First-principles data

compound & space group & case & theory & result & measured \\
\hline
Ti3MoC4 & Cmmm & spin-orbit: if heavy & anisotropic Eliashberg theory in r2SCAN & anisotropic Eliashberg Tc with the r2SCAN functional (incl. SOC correction, if any) 11.1 K & - \\
triclinic WSb$_{2}$O$_{6}$ & #2 & - & hybrid DFT (HSE06) & computed direct band gap 2.46 eV & WSb2O6 (P-1): band gap = 2.38 eV (nanostructure, UV-vis absorption edge of a suspension) \\